[r2SCAN+rVV10] ZnSO₄·H₂O [C2/c]: atomic volume = 9.6 Å3/atom; vs experimental value: volume 9.83 Å³/atom (diffraction)
[r²SCAN] Ba₂₄CrO₄₀Si₇ [I4̄m2]: atomic volume = 16.8 Å3/atom
[r²SCAN] Ge₃Mg₂O₈ [P4₃32]: atomic volume = 10.8 Å3/atom
[r²SCAN] FePTa₄ [P4/mcc]: atomic volume = 15.6 Å3/atom
[r²SCAN] In3AsS2 [Immm]: atomic volume = 22.4 Å3/atom
[HSE] Sc₂SeSi [I4₁/amd]: atomic volume = 20.4 Å3/atom
[r²SCAN] NiSn₃Sr [I4mm]: atomic volume = 24.5 Å3/atom; vs experimental value: volume 24.44 Å³/atom (diffraction)
[r²SCAN] GeNiPt₂ [I4/mmm]: atomic volume = 13.8 Å3/atom
[r2SCANh] NaTl7Ti8W8O40F8 [Cm]: atomic volume = 15.0 Å3/atom
[r²SCAN] AgInSe₄Si [I4̄]: atomic volume = 26.1 Å3/atom
[r²SCAN] C₄KN₄Tl [I4₁/a]: atomic volume = 20.7 Å3/atom; vs experimental value: volume 21.34 Å³/atom (295 K, diffraction)
[PBE0] Ba₂CoF₂₀Zr₃ [P1]: atomic volume = 15.2 Å3/atom